First-principles data

At the PET-MAD-S 1.6 (machine-learned potential) level, rock-salt CaSe shows a cell volume per atom of 26 Å3/atom.
At the PBE+rVV10L level, W2TaMo (space group P4/mmm) shows a cell volume per atom of 16 Å3/atom.
According to MACE-MPA-0 (machine-learned potential), L11 AgPt (space group R-3m) has a cell volume per atom of 16 Å3/atom.
Experimentally, ScBO3 (R-3c) at ambient pressure has a volume of 9.93 Å³/atom (diffraction). At the PET-MAD-S 1.6 (machine-learned potential) level, calcite-type ScBO3 (space group R-3c) (at 1.5 GPa) shows a cell volume per atom of 10 Å3/atom.
As measured, Re (P63/mmc) has a volume of 14.71 Å³/atom (diffraction). At the r2SCAN level, Re (space group Fm-3m) shows a cell volume per atom of 15 Å3/atom.
According to PET-OMAD-S (machine-learned potential), InScGa2N4 (space group P4mm) has a cell volume per atom of 11 Å3/atom.
When SrC2 (I4/mmm) is measured, the volume is 19.09 Å³/atom (diffraction). At the PBEsol level, tetragonal SrC2 (space group I4/mmm) shows a cell volume per atom of 18 Å3/atom.
As measured, GaNi (Pm-3m) has a volume of 12.02 Å³/atom (diffraction). According to PBEsol, B2 GaNi (space group Pm-3m) has a cell volume per atom of 12 Å3/atom.
As measured, Pt2La (Fd-3m) has a volume of 19.63 Å³/atom (diffraction). At the PET-MAD-S 1.6 (machine-learned potential) level, C15 Pt2La (space group Fd-3m) shows a cell volume per atom of 20 Å3/atom.
At the PBEsol level, NiPdSi4 (space group P4/mmm) shows a cell volume per atom of 14 Å3/atom.
Experiment gives MgTe (P63mc) a volume of 33.00 Å³/atom (diffraction). According to PET-OMat-S (machine-learned potential), wurtzite MgTe (space group P63mc) has a cell volume per atom of 35 Å3/atom.
Experimentally, CoSi2 (Fm-3m) has a volume of 12.87 Å³/atom (diffraction). According to PET-MAD-S 1.6 (machine-learned potential), CaF2-type CoSi2 has a cell volume per atom of 12 Å3/atom.
According to PET-OMAD-S (machine-learned potential), GaSb (1 GPa) has a cell volume per atom of 28 Å3/atom.
Measurements on unstrained ReO3 (Pm-3m) find a volume of 13.02 Å³/atom (diffraction). According to PBEsol, cubic ReO3 ((111) biaxial strain, ε = -3%) has a cell volume per atom of 13 Å3/atom.
In the lab, unstrained MgO (Fm-3m) shows a volume of 9.35 Å³/atom (300 K, diffraction). According to PBE, MgO ((111) biaxial strain, ε = +1%) has a cell volume per atom of 10 Å3/atom.
When Ir3Ti (Pm-3m) is measured, the volume is 14.21 Å³/atom (diffraction). At the PBE+SOC level, Ir3Ti (space group I4/mmm) shows a cell volume per atom of 15 Å3/atom.
Measurements on ZnSe (F-43m) find a volume of 22.76 Å³/atom (diffraction). According to PBE, zinc-blende ZnSe (space group F-43m) has a cell volume per atom of 24 Å3/atom.
In the lab, Be2C (Fm-3m) at ambient pressure shows a volume of 6.77 Å³/atom (diffraction). According to RPBE, Be2C (space group Fm-3m) (at 10 GPa) has a cell volume per atom of 7 Å3/atom.
According to PW91, HfC2 (space group P6/mmm) has a cell volume per atom of 10 Å3/atom.
According to PET-OMat-S+D3(BJ) (machine-learned potential), InYN2 (space group R-3m) has a cell volume per atom of 14 Å3/atom.
Experiment gives Cu (Fm-3m) at ambient pressure a volume of 11.50 Å³/atom (diffraction). According to PBE, Cu (1.5 GPa) has a cell volume per atom of 12 Å3/atom.
Experimentally, unstrained Ti (P63/mmc) has a volume of 17.66 Å³/atom (diffraction). At the WC level, alpha-Ti ((0001) biaxial strain, ε = +1.6%) shows a cell volume per atom of 17 Å3/atom.
At the LDA level, InNaO2 (space group R-3m) shows a cell volume per atom of 12 Å3/atom.
In the lab, SiC (R3m) shows a volume of 10.33 Å³/atom (diffraction). At the Tersoff (force field) level, SiC (space group P3m1) shows a cell volume per atom of 10 Å3/atom.